DFT results

Compound  Symmetry  Theory  Result  experiment
ScGeH  Cmcm  r2SCAN meta-GGA  energy relative to competing phases 35 meV/atom; density of states at the Fermi level 0.23 per eV per atom  -
cesium tin iodide (CsSnI3)  Cmmm, No. 65  r2SCAN meta-GGA  mean atomic volume 48.0 Å³/atom  CsSnI3 (Pnma): volume 43.59 Å³/atom (300 K, diffraction)